La3Au2Sn4 (#12) by HSE06 -> density of states within about 0.2 eV of the Fermi level 0.413 states/eV per atom
BaSrZr2O6 (Imm2), -1% uniaxial strain along [100] by r2SCAN -> volume 14.4 Å³/atom
Sn3SSe2Te3 (#156) by r²SCAN+rVV10 -> volume 28.8 Å³/atom
Hg3Zn2S2Te3 (#44) by PBEsol -> bulk modulus 52 GPa
tetragonal calcium titanate by PBEsol -> lowest optical phonon at the zone centre (negative if imaginary) -102.7 cm⁻¹, mean electronic relative permittivity 6.360, long-wavelength refractive index (mean over directions) 2.522, birefringence (extraordinary less ordinary index) 0.013; vs experimental value: CaTiO3 (perovskite, Pnma): electronic permittivity 6.3, refractive index 2.34 (natural mineral); CaTiO3 (perovskite, orthorhombic, Pnma): size of the birefringence 0.002 (single crystal, at 589 nm)
ZrNbSi (P-62m) by r2SCAN -> computed band gap 0.00 eV
Mg2Sn2P3As (#5) by GLLB-SC -> computed smallest direct gap 2.266 eV
Ti3Ga (#139) by LDA -> density of states within about 0.2 eV of the Fermi level 0.952 states/eV per atom, mean Fermi velocity 2.553 10⁵ m/s
Hf2IrPtCu2Al2 (#99) by PET-MAD-S 1.6 (machine-learned potential) -> volume 15.4 Å³/atom
ordered Ta0.5Nb0.5W (#225) by vdW-DF2 (remark: without LO-TO splitting) -> highest zone-center phonon frequency 212 cm-1
Mn2NiAl3 (#123) by PBEsol+SOC -> density of states within about 0.2 eV of the Fermi level 0.497 states/eV per atom, largest spin moment on one atom 2.118 μB, largest orbital moment on one atom, in size 0.031 μB
InTe (Fm-3m) by HSE06 -> density of states within about 0.2 eV of the Fermi level 0.431 states/eV per atom, mean Fermi velocity 10.63 10⁵ m/s
NbRu2Ni (#123) by PBEsol -> formation energy -0.21 eV/atom
Hf3CdHg2Ga6 (#12), under an applied pressure of 9 GPa by r2SCAN -> volume 16.8 Å³/atom
LaZnSi2 (#11) by SevenNet-0 (machine-learned potential) -> volume 19.9 Å³/atom
C12H10Br2CdN2O4 (P-1), on the lattice of C12H10Cl2CdN2O4 by rVV10 -> computed band gap 1.80 eV
Pb5GeO8 (#2) by r²SCAN+rVV10 -> longest distance from Pb to its first shell of neighbours 2.517 Å
TiNbZn4 (#216), -3% (001) biaxial strain by r2SCAN -> density of states within about 0.2 eV of the Fermi level 0.944 states/eV per atom, energy relative to the unstrained cell 24.66 meV/atom, mean in-plane stress, positive in tension -9.054 GPa
GaAl5SbAs5 (#25), under +3% shear between [100] and [010] by r2SCAN -> hole mass (harmonic mean over directions) 0.271 m_e, energy relative to the unstrained cell 2.019 meV/atom, shear stress 0.904 GPa
CaInCl3 (#160) by PET-OMAD-S (machine-learned potential) -> formation energy -1.75 eV/atom
TaTiC (R3m) by r2SCAN -> formation energy -0.68 eV/atom
Nb4Co3PtSi8 (#121) by r2SCAN -> density 7.149 g/cm³, mean distance to the nearest neighbour 2.439 Å, lattice constant a 5.100 Å, lattice constant c 17.29 Å, mean distance from the Co site to its 8 nearest neighbours 2.419 Å
RbIn2TiCl6 (#146), +0.75% (0001) biaxial strain by PBEsol -> density of states within about 0.2 eV of the Fermi level 0.677 states/eV per atom, spin polarisation near the Fermi level 100 %, largest spin moment on one atom 0.871 μB, energy relative to the unstrained cell 0.265 meV/atom, mean in-plane stress, positive in tension 0.142 GPa
ferberite (FeWO4) (P2/c) by PBEsol -> volume 10.8 Å³/atom; vs experimental value: volume 11.13 Å³/atom (diffraction)
FeCu3 (#139) by HSE03 -> density of states within about 0.2 eV of the Fermi level 0.206 states/eV per atom, spin polarisation near the Fermi level 17.90 %, largest spin moment on one atom 3.474 μB
BeHgPbSe4 (#82) by r2SCAN -> hole mass (harmonic mean over directions) 0.143 m_e, shear modulus (Hill average) 16.46 GPa, Young's modulus (Hill average) 42.83 GPa, elastic constant C11 49.18 GPa, elastic constant C12 24.01 GPa
NbZrN2 (#187), constrained to the HfZrN2 lattice by HSE06 -> computed band gap 0.00 eV
CmPd3 (#221), uniaxially strained by +3% along [110], zero transverse strain by PBEsol -> net magnetic moment 0.00 μB/atom
BaPbBi2 (#63) by PET-MAD-S 1.6 (machine-learned potential) -> formation energy -0.52 eV/atom
CuIn2Bi (#160) by HSE06 -> density of states within about 0.2 eV of the Fermi level 0.369 states/eV per atom, mean Fermi velocity 10.46 10⁵ m/s
Nb3Cr (#12) by r2SCAN -> density of states within about 0.2 eV of the Fermi level 0.942 states/eV per atom, mean Fermi velocity 4.342 10⁵ m/s
InGa5P2Sb4 (#156), +1.5% biaxial strain parallel to (0001), zero out-of-plane strain by PBEsol -> computed band gap 0.00 eV